Simulation summary

With HSE06, corrected for spin-orbit coupling, we obtain for B2 HfRh a formation energy from the elements of -0.99 eV/atom. Experimentally, HfRh (Pm-3m) has a formation enthalpy of -191.6 kJ/mol (experimental value quoted from Topor and Kleppa).
Calculations on tetragonal PbTiO3 (P4mm) with LDA yield a formation energy from the elements of -2.62 eV/atom. Experiment gives it a formation enthalpy of -1198.7 kJ/mol (macedonite, 298.15 K).
Calculations on double perovskite Sr2CaWO6 (P21/c) with r2SCAN+rVV10, corrected for spin-orbit coupling yield a formation energy from the elements of -3.11 eV/atom.
Calculations on HfAu (P4/nmm) with optB88-vdW yield a formation energy from the elements of -0.57 eV/atom.